Simulation summary

When Heusler Pd2TiIn is calculated with r²SCAN0, the formation enthalpy is -0.76 eV per atom.
We ran PBEsol on FeSi-type osmium monosilicide and found that its lattice parameter along the a axis is 4.744 Å. Experimentally, it has a = 4.729 Å.
When rutile SnO2 (P42/mnm) is calculated with LDA, the longitudinal sound speed cl is 6.87 km/s, the shear-wave speed is 3.63 km/s and the Debye temp. is 515 K. When SnO2 (P42/mnm) is measured, the longitudinal speed of sound is 7.05 km/s, the transverse speed of sound is 3.84 km/s (rutile) and the Debye temperature is 563 K (rutile).
When calcium silicon nitride (Pbca) is calculated with PBEsol, the lattice parameter along the a axis is 5.105 Å, the unit-cell edge length b is 10.159 Å and the length of lattice vector c is 14.793 Å. Experiment gives it a = 5.123, b = 10.207, c = 14.823 Å (150 K, X-ray diffraction, on the paper's own axes).
We ran LAK on lanthanum zirconate (Fd-3m) and found that its formation enthalpy is -3.83 eV per atom. Experimentally, La2Zr2O7 (Fd-3m) has a formation enthalpy of -4102 kJ/mol, or -3.865 eV/atom (powder, 298 K, high-temperature oxide melt drop solution calorimetry).
When kesterite CZGSe is calculated with HSE06+D3, the volume per atom is 21.1 Å³/atom. Experimentally, Cu2ZnGeSe4 (I-42m) has a volume of 21.73 Å³/atom (diffraction).
We ran r²SCAN+D3 on Ta4AlC3 MAX phase (remark: without LO-TO splitting) and found that its highest phonon wavenumber at q = 0 (without LO–TO splitting) is 724 cm⁻¹. In experiments on it, the highest zone-centre phonon is 685 cm⁻¹ (α, highest Raman-active mode, E1g, Raman spectroscopy).
We ran PBE+D3 on rubidium titanyl phosphate (Pna2_1) and found that its C33 is 157 GPa, its C44 is 52.2 GPa and its C66 is 43.9 GPa.
When ammonium chloride (P-43m) is calculated with LDA, the lattice parameter along the a axis is 3.705 Å.
When Nd4InSbS9 (P43212) is calculated with PBE, the volume per atom is 24.6 Å³/atom. Experiment gives Nd4InSbS9 (P43212) a volume of 23.53 Å³/atom (293 K, diffraction).
We ran OFR2 on wurtzite copper(I) hydride and found that its volume per atom is 7.8 Å³/atom. As measured, it has a volume of 8.36 Å³/atom (diffraction).
When full-Heusler LiPd2Ge is calculated with r²SCAN+D3, the volume per atom is 13.4 Å³/atom.